KMn(CN)3 (P21/c): calculated and measured properties

Volume
- calculated, r²SCAN: 15.66 Å³/atom
- lab: 16.45 Å³/atom (293 K, diffraction)